AuLi₃ [Fm3̄m] by revPBE+D3(BJ) => compression modulus 47 GPa
NiRhRu₂ [P3m1] by PET-OMat-S (machine-learned potential) => lowest zone-center optical phonon frequency (negative if imaginary) 114.7 1/cm
AlCu₂GaO₄ [P3̄m1] by PBE (remark: doubtful) => mh* (harmonic average over directions) 3.382 m0
CaO₆Ru₂Sr [Fm3̄m] by PET-OMat-S (machine-learned potential) => lowest zone-center optical phonon frequency (negative if imaginary) -233.8 1/cm
alpha-quartz SiO2 [P3221] by PBE+D3 => V/N 12.1 Å3/atom; vs observed: volume = 12.58 Å³/atom (298 K, diffraction)
Cs₂I₆PbSn [P4/mmm] by LDA => electron effective mass 0.11 m0
Co₂Fe₃Pd₅ [C2/m], (100) biaxial strain, ε∥ = +1.6%, ε⊥ = 0 by PBE => mean nearest-neighbor separation 2.668 Å, shortest Co–neighbor distance in the first coordination shell 2.675 Å, longest Co–X distance (X = first-shell neighbor) 2.739 Å
Al₃AsGa₂Sb₄ [Imm2] by PBEsol => mh* (harmonic average over directions) 0.112 m0
Cl₆GeK₂Sn [Pm], biaxially strained by -1.5% in the (100) plane by HSE06@PBE => computed band-gap energy 3.90 eV
AgLiSe [P4/nmm], biaxially strained by +1% in the (001) plane by PBEsol => unit cell dimension a 4.023 Å, lattice constant c 6.469 Å, density 6.148 g cm⁻³, mean nearest-neighbor separation 2.593 Å, shortest Ag–neighbor distance in the first coordination shell 2.672 Å, longest Ag–X distance (X = first-shell neighbor) 2.999 Å
NiCu2Al2 [R3m] by EAM (force field) (remark: doubtful: it relaxed to a cell whose proportions differ from the given one's by over 8%) => compression modulus 79 GPa
HfN₃NbTi [I4mm] by r²SCAN+SOC => computed band-gap energy 0.00 eV
CdZn3Se3Te [Cm] by HSE06@PBE => computed smallest valence-to-conduction band gap at the same k-point 1.214 eV
fluorite-type cobalt disilicide by PBEsol => compression modulus 194 GPa; vs observed: CoSi2 (Fm-3m): bulk modulus = 158 GPa (298 K, 660 A film on Si(100), from fitted C11 and C12, Brillouin scattering)
B₂NbO₈Ta [I4̄m2], -1% axial strain in the [110] direction by LDA => mh* (harmonic average over directions) 1.838 m0, energy relative to the unstrained structure 0.790 meV atom⁻¹, tension-positive uniaxial stress -2.696 GPa
Sn3SeTe2 [P-3m1], -1.5% biaxial strain in the (0001) plane by r2SCAN => V/N 29.9 Å3/atom
Au2Ga2SSe3 [P3m1] by optB88-vdW (remark: doubtful: it includes the strain energy of another functional's geometry) => E_f -0.13 eV per atom
PbGe [F-43m] by PBE (remark: without LO-TO splitting) => top zone-centre optical mode 167 1/cm
CsO₃Pd₂ [R3̄m] by revTPSS => computed band-gap energy 0.60 eV
Ga3AlAs4 [P3m1], +0.75% uniaxial strain along [0001] by PBE => V/N 23.8 Å3/atom
Al₂Au₃GaS₆ [Cm] by PET-OMat-S (machine-learned potential) (remark: without LO-TO splitting) => top zone-centre optical mode 399 1/cm
Hf₂N₅Ti₃ [R3̄m] by PET-MAD-S 1.6 (machine-learned potential) => V/N 10.4 Å3/atom
AlAs₅Ga₄ [I4̄] by PET-OMat-S (machine-learned potential) (remark: without LO-TO splitting) => top zone-centre optical mode 334 1/cm
ditantalum pentoxide [Pmmn] by GLLB-SC => computed band-gap energy 4.46 eV; vs observed: Ta2O5 (phase not stated): band gap = 4.2 eV (300 K)